DFT results

chalcopyrite magnesium silicon nitride [I-42d, no. 122], -2.4% isotropic strain within the (001) plane
functional: CHGNet 0.3.0 (machine-learned potential)
remark: without LO-TO splitting
highest optical phonon frequency at Γ: 757 cm⁻¹
expt.: unstrained MgSiN2 (wurtzite-derived orthorhombic, Pna21): highest zone-centre phonon = 1026 cm⁻¹ (powder, Raman)

double perovskite Cs2AgInF6 [Fm-3m]
functional: PBEsol
remark: without LO-TO splitting
highest optical phonon frequency at Γ: 472 cm⁻¹

MoS2 (molybdenum disulfide), sheet, +0.75% uniaxial strain along the shortest lattice vector
functional: non-SCC DFTB+LJ (tight binding)
remark: without LO-TO splitting
highest optical phonon frequency at Γ: 725 cm⁻¹

ordered Ge0.5Si0.5O2 [Cmmm, no. 65], ε_biax = +3% in the (001) plane, all other strains zero
functional: PBEsol
remark: without LO-TO splitting
highest optical phonon frequency at Γ: 802 cm⁻¹

NiSi2 (nickel disilicide) [Fm-3m, no. 225]
functional: GFN1-xTB (tight binding)
remark: without LO-TO splitting
highest optical phonon frequency at Γ: 185 cm⁻¹

ordered Ga0.25Al0.75N [P-43m, no. 215]
functional: PBE
remark: without LO-TO splitting
highest optical phonon frequency at Γ: 692 cm⁻¹

PdCu3InBi [P-6m2, no. 187]
functional: PET-MAD-S 1.6 (machine-learned potential)
remark: without LO-TO splitting
highest optical phonon frequency at Γ: 188 cm⁻¹

4H-copper [P6_3/mmc, no. 194], uniaxial strain ∥ [11-20]: +1.5%, transverse dimensions constant
functional: GFN1-xTB (tight binding)
remark: without LO-TO splitting
highest optical phonon frequency at Γ: 145 cm⁻¹